When InGa2P3 [P3m1] is calculated with GW (G0W0@LDA), the computed bandgap energy is 1.67 eV.
When tetragonal NbBiLi2O6 [P4/m] (at 4 GPa) is calculated with PBEsol, the average volume per atom is 11.7 A^3/atom.
When hexagonal MoWS2Se2 [P-6m2] (-4.5% biaxial strain in the (0001) plane) is calculated with HSE06@PBE, the computed bandgap energy is 1.25 eV. Experiment gives MoWS2Se2 (alloy, P63/mmc) an optical gap of 1.74 eV (nanostructure, UV-Vis absorbance).
When cubic Ga2Co3FeMo2 [Pn-3m] is calculated with PBE, the net magnetization is 0.60 μ_B/atom.
When trigonal MoTiCN [P3m1] (+1% uniaxial strain along [1-100], other dimensions held) is calculated with r²SCAN, the DOS within ~0.2 eV of E_F is 0.346 states/eV per atom.
When tetragonal ZnPb2S2Te [I4mm] (at 6 GPa) is calculated with PBE, the volumetric strain is -11.52 %.
When trigonal PtSnS4 [P3m1] is calculated with LDA (VWN), the computed bandgap energy is 0.55 eV.
We ran r²SCAN on Pb3ZrTi2O9 [P4/mmm] and found that its E_f is -2.60 eV/atom.
We ran AM05 on cubic PtReSb [F-43m] and found that its average volume per atom is 19.3 A^3/atom.
When tetragonal TiHfSn2O6 [I4mm] is calculated with HSEsol, the computed E_g^dir is 3.067 eV.
We ran AM05 on tetragonal ZnMgO2 [P-4m2] (+1.8% shear strain between [100] and [001]) and found that its strain energy per atom is 0.842 meV atom⁻¹ and its shear component of the stress tensor is 1.264 GPa.
We ran PBEsol on rhombohedral Tl3AsS3 [R3m] (-1% biaxial strain in the (11-20) plane) and found that its hole conductivity effective mass (directional harmonic mean) is 0.360 m_0, its strain energy per atom is 0.681 meV atom⁻¹ and its mean in-plane stress (negative in compression) is -0.414 GPa.